DFT results

ZrTiCr2Mn2 (space group Imm2, orthorhombic) was studied in r²SCAN, where its formation enthalpy equals 0.0 eV atom⁻¹.

CaCu5-type LaNi5 was studied in r²SCAN, where its G equals 62 GPa and its Young's modulus E equals 164 GPa. Measurements on LaNi5 (P6/mmm) find a shear modulus of 59.2 GPa (ultrasound) and a Young's modulus of 162.8 GPa (0 K, resonant ultrasound).

Within r²SCAN, Sr6Ge (space group P21/c) is found to have a mean atomic volume of 48 Å³/atom.

CuAl3O5 (space group P-3m1, trigonal) was studied in r²SCAN, where its density equals 4.36 g cm⁻³, its energy relative to the most stable decomposition products equals 36 meV/atom and its cohesion energy equals 6.03 eV atom⁻¹.

Within r²SCAN, Os3CuAl6 (space group P4/mmm, tetragonal) is found to have a total magnetic moment per atom of 0.0 μB/atom.

Within r2SCAN+rVV10, CuMnOSe (space group P1) is found to have a total magnetic moment per atom of 0.2 μB/atom.

Within r2SCAN+rVV10, AgCu2SbO4 (space group C2/c, monoclinic) is found to have a mean atomic volume of 14 Å³/atom.

half-Heusler ScPdBi was studied in r²SCAN, where its bulk modulus B0 equals 97 GPa.

NaLiS (space group P4/nmm, tetragonal) was studied in HSE06, where its theoretical band gap equals 4.2 eV.

Within r²SCAN, Sr2Al2HfO7 (space group P-42_1m, tetragonal) is found to have a total magnetic moment per atom of 0.0 μB/atom.

a (0001)-oriented K4HgP2 surface (space group R-3m, rhombohedral) was studied in r2SCAN+rVV10, where its ionization energy equals 2.4 eV.

Within HSE06, Ni4Mn3Fe2Si3O16 (space group R3m) is found to have a theoretical band gap of 1.8 eV.

GaSnTaS5 (space group P3m1) was studied in r2SCAN+rVV10, where its mean atomic volume equals 21 Å³/atom.

BaPdO2 (space group Cmcm, orthorhombic) was studied in G₀W₀@r2SCAN, before the exciton, where its theoretical G0W0 band gap without excitonic effects equals 1.84 eV.

Cu3ZrO4 (space group P-1, triclinic) was studied in r²SCAN, where its density equals 6.32 g cm⁻³, its energy relative to the most stable decomposition products equals 165 meV/atom and its cohesion energy equals 5.22 eV atom⁻¹.

Within r²SCAN, Na3Sr5Nb4V4O24 (space group C2, monoclinic) is found to have a mean atomic volume of 12 Å³/atom.

The (10-10) surface of MnFe6Ga (space group P-6m2) was studied in r²SCAN, where its surface energy γ equals 1.8 J m⁻².

Within r2SCAN+rVV10, HgBeTe2 (space group Pna2_1, orthorhombic) is found to have a bulk modulus B0 of 51 GPa.

Within r2SCAN+rVV10, a (2 0 -1)-oriented CrNb2Se4 surface (space group C2/m, monoclinic) is found to have a surface energy γ of 0.5 J m⁻².

Li2Ba7SrMn2W2Te2O24 (space group R3m, rhombohedral) was studied in r2SCAN+U, where its formation enthalpy equals -2.6 eV atom⁻¹.

Within r2SCAN+DMFT at 600 K with a fixed double counting, CoNi7 (space group Fm-3m, cubic) (double counting: fixed, bands: r2scan, kelvin: 600) is found to have a DMFT magnetic-ion character of the band-edge states (lesser of the two edge values, 0 if there is no gap or a broad band defines it) of 0.00 % and a DMFT lasting moment m averaged over the Co sites of 1.01 μB.

ScCo2Tl (space group Pmma, orthorhombic) was studied in GGA-PBEsol, where its bulk modulus B0 equals 101 GPa.

ordered Ge0.5Si0.5S2 (space group I-4, tetragonal) was studied in r²SCAN, where its bulk modulus B0 equals 27 GPa.

Within r2SCAN+rVV10, PtWCl6 (space group P-1) is found to have a largest atom-resolved magnetic moment of 1.07 μB, a magnetisation μ0M of 0.00 T and an energy advantage of parallel spin alignment over the best alternative arrangement of -8 meV per magnetic atom.